First-principles data

* Li5B4C6 (C2/m): r2SCAN+rVV10 volume 7.3 A^3/atom
* ZnMnO<sub>2</sub> (Pmc2<sub>1</sub>, orthorhombic): r2SCAN+U volume 12.6 A^3/atom
* K<sub>2</sub>Au<sub>3</sub> (Immm, orthorhombic): r2SCAN+rVV10 volume 26.3 A^3/atom; vs lab value: volume 27.04 Å³/atom (diffraction)
* Y<sub>2</sub>GaS<sub>2</sub> (P4/nmm, tetragonal): r2SCAN+rVV10 volume 21.5 A^3/atom
* RbNbBr3Cl3 (R3): r2SCAN+rVV10 volume 29.4 A^3/atom
* lithium tetrasilicate (P2, monoclinic): r2SCAN+rVV10 volume 14.2 A^3/atom
* AcAgSn (P63/mmc): DFT (r2SCAN) volume 29.5 A^3/atom
* ScRhPd2H2 (I-4m2): DFT (PBEsol) volume 10.9 A^3/atom